First-principles data

We ran DFT-PBE on carbon dioxide (CO$_{2}$) [R32, No. 155] (remark: without LO-TO splitting) and found that its ω$_{max}$(Γ) is 1197 1/cm. Experiment gives CO2 (alpha-CO2 (cubic), Pa-3) a highest zone-centre phonon of 2344 cm⁻¹ (film, 65 K, infrared transmission spectroscopy).